DFT results

Q: What does r2SCAN+U give for Yb2NiIrO6 in C2/m?
A: The volume is 11.4 Å³ per atom.

Task: estimate the r²SCAN result for LaRh$_{2}$Bi$_{2}$ intermetallic in P2$_{1}$/m.
Answer: volume 23.7 Å³ per atom

Task: estimate the r²SCAN result for Pt$_{8}$Sn intermetallic in I4/mmm.
Answer: volume 15.7 Å³ per atom

Task: estimate the r²SCAN result for BaCu$_{2}$Ge$_{2}$ (barium copper germanide) in I4/mmm.
Answer: volume 20.1 Å³ per atom

Task: estimate the r2SCAN+U result for Sr6CaMn4O13 in P21.
Answer: volume 13.8 Å³ per atom

Q: What does r²SCAN give for Ba$_{4}$Nb$_{4}$O$_{11}$ (barium niobium oxide) in Cmmm?
A: The volume is 14.5 Å³ per atom.

Task: estimate the r2SCAN+rVV10 result for TcOCl$_{2}$ in C2/m.
Answer: volume 18.6 Å³ per atom

Q: What does r2SCAN+rVV10 give for Rb3TlTe4 in Immm?
A: The volume is 45.5 Å³ per atom.

Q: What does r²SCAN give for La$_{8}$CoRh$_{2}$Cu intermetallic in P2/m?
A: The volume is 31.4 Å³ per atom.

Task: estimate the r2SCAN+rVV10 result for CsRb$_{2}$At$_{3}$ in P$\bar{3}$m1.
Answer: volume 54.6 Å³ per atom

Task: estimate the r²SCAN result for RuAl$_{14}$ intermetallic in P4$_{2}$/mnm.
Answer: volume 15.7 Å³ per atom

Task: estimate the r²SCAN result for Zn3Ga4 in R-3.
Answer: volume 16.8 Å³ per atom

Q: What does r²SCAN give for Mn$_{2}$CoPt$_{5}$ intermetallic in Pbam?
A: The volume is 14.6 Å³ per atom.

Q: What does r2SCAN+rVV10 give for Rb3U2NpSe6 in C2/m?
A: The volume is 32.1 Å³ per atom.

Q: What does r²SCAN give for Ca$_{3}$AuIn$_{2}$ intermetallic in P4/mmm?
A: The volume is 26.6 Å³ per atom.

Task: estimate the r²SCAN result for Zr$_{4}$AlC$_{2}$Bi in P$\bar{6}$m2.
Answer: volume 18.1 Å³ per atom

Q: What does r2SCAN+rVV10 give for Cs$_{2}$RbAgCl$_{5}$ (cesium rubidium silver chloride) in Cmc2$_{1}$?
A: The volume is 32.5 Å³ per atom.

Task: estimate the r²SCAN result for Ba$_{2}$RhZn$_{3}$Sn$_{4}$ intermetallic in P$\bar{4}$m2.
Answer: volume 25.1 Å³ per atom

Q: What does r²SCAN give for YPd3Sn2 in P63/mmc?
A: The volume is 19.3 Å³ per atom.

Q: What does r²SCAN give for Ba2Ag3Ga5 in Ibam?
A: The volume is 23.1 Å³ per atom.

Task: estimate the r²SCAN result for Ti$_{3}$VGa$_{2}$ intermetallic in Cmmm.
Answer: volume 15.6 Å³ per atom

When SrAgAs (P63/mmc) is measured, the volume is 24.55 Å³/atom (diffraction).
Task: estimate the r²SCAN result for SrAgAs in P-62m.
Answer: volume 23.8 Å³ per atom

Q: What does r2SCAN+rVV10 give for SrAg$_{2}$Se$_{2}$ (strontium silver selenide) in P$\bar{3}$m1?
A: The volume is 24.4 Å³ per atom.

Q: What does r²SCAN give for Sr$_{2}$ScHO$_{3}$ in P4/nmm?
A: The volume is 15.2 Å³ per atom.

Q: What does r²SCAN give for Ba$_{2}$MgAg$_{3}$Al$_{4}$ intermetallic in P$\bar{4}$m2?
A: The volume is 24.4 Å³ per atom.

Task: estimate the r2SCAN+rVV10 result for PrTbH$_{2}$Br$_{4}$ in P$\bar{6}$m2.
Answer: volume 23.3 Å³ per atom

Task: estimate the r²SCAN result for YAlSn intermetallic in I4$_{1}$md.
Answer: volume 24.4 Å³ per atom

Task: estimate the r²SCAN result for PaPS in I4/mmm.
Answer: volume 19.4 Å³ per atom

Task: estimate the r²SCAN result for MnNi$_{7}$Bi$_{2}$As$_{2}$ (manganese nickel bismuth arsenide) in I4/mmm.
Answer: volume 15.8 Å³ per atom

Q: What does r2SCAN+rVV10 give for Rb2Y2US6 in C2/m?
A: The volume is 29.5 Å³ per atom.

Task: estimate the r²SCAN result for Zr$_{3}$TiIn intermetallic in Cmcm.
Answer: volume 21.7 Å³ per atom

Q: What does r²SCAN give for Ti$_{4}$W$_{2}$Si$_{3}$C$_{3}$ in C2/c?
A: The volume is 12.7 Å³ per atom.